Calculations on Co2Ru2GeSi3 [Pm, no. 6] with DFT (PBEsol) yield an atomic volume of 13 Å3/atom.

With SCAN, we obtain for NaReS4 [I41/amd, no. 141] an atomic volume of 28 Å3/atom.

Calculations on ε-InSe (+1.5% biaxial strain in the (0001) plane) with PBE+D4 yield an atomic volume of 30 Å3/atom.

With DFT (PBEsol), we obtain for zinc-blende GaBi [F-43m] an atomic volume of 32 Å3/atom.

Calculations on Fe2CoNi [R3m, no. 160] with EAM (force field) yield an atomic volume of 11 Å3/atom.

Calculations on Ga2AlN3 [Imm2, no. 44] with DFT (PBEsol) yield an atomic volume of 11 Å3/atom.

Calculations on ordered InTe0.5Se0.5 [Cm, no. 8] (Cm order with 41% unlike pairs) with PBE+D3(BJ) yield an atomic volume of 32 Å3/atom.

With DFT (PBEsol), we obtain for CdCu3SnSiO8 [R3m, no. 160] an atomic volume of 11 Å3/atom.

Experimentally, unstrained Re (P63/mmc) has a volume of 14.71 Å³/atom (diffraction). Calculations on hcp Re [P63/mmc, no. 194] (+1.5% biaxial strain in the (0001) plane) with EAM (force field) yield an atomic volume of 15 Å3/atom.

Calculations on Sc3AlO6 [Cm, no. 8] with DFT (PBEsol) yield an atomic volume of 11 Å3/atom.

Calculations on NaBH4 [P42/nmc, no. 137] with DFT (PBEsol) (remark: doubtful) yield an atomic volume of 9 Å3/atom.

Calculations on ordered WSe0.25Te1.75 [P3m1, no. 156] (-1% biaxial strain in the (0001) plane) with rev-vdW-DF2 yield an atomic volume of 24 Å3/atom.